Calculated properties

r2SCAN gives W5TcAs12 (space group P-1) a bulk modulus B of 154 GPa. r2SCAN predicts that orthorhombic Sn$_{3}$Ni (space group Cmce, orthorhombic) has a bulk modulus B of 70 GPa. r2SCAN predicts that rhombohedral BaCs$_{4}$Cl$_{6}$ (space group R$\bar{3}$c, rhombohedral) has a bulk modulus B of 13 GPa. r2SCAN predicts that c-boron nitride has a bulk modulus B of 392 GPa. Experimentally, it has a bulk modulus of 400 GPa (zinc blende, Brillouin scattering).